Computed values

According to PBEsol, NaGa4 (I4/mmm) (-0.5% uniaxial strain along [001]) has a volume of 19.9 Å³/atom. In experiments on unstrained NaGa4 (I4/mmm), the volume is 20.17 Å³/atom (diffraction).